Co16O32PdSr7 (space group Pm)
functional: r2SCAN+U
average volume per atom: 11.0 Å³ per atom

orthorhombic lead hafnium oxide (space group Pbam)
functional: r2SCAN+rVV10
average volume per atom: 13.9 Å³ per atom
observed: volume = 13.97 Å³/atom (diffraction)

Ge2Ir (space group Cmce)
functional: r²SCAN
average volume per atom: 16.4 Å³ per atom

Bi3Lu3Zr2 (space group P6_3/mcm)
functional: r2SCAN+rVV10
average volume per atom: 25.1 Å³ per atom

Ba2Cd2HNd2 (space group P-4m2)
functional: r2SCAN+rVV10
average volume per atom: 32.3 Å³ per atom

Ca3CuAsSe2 (space group P63/mmc)
functional: r2SCAN+rVV10
average volume per atom: 23.1 Å³ per atom

Bi6IrO12 (space group R-3)
functional: r²SCAN
average volume per atom: 15.2 Å³ per atom

Cs2O3Sn2 (space group I2_13)
functional: r²SCAN
average volume per atom: 26.2 Å³ per atom
observed: Cs2O3Sn2 (Pnma): volume = 26.63 Å³/atom (diffraction)